NdRuSi (P4/nmm): calculated and measured properties

Volume
- calculated, PBE: 20.74 Å³/atom
- calculated, r²SCAN+rVV10: 20.33 Å³/atom
- calculated, r2SCAN: 20.61 Å³/atom
- lab: 19.98 Å³/atom (diffraction)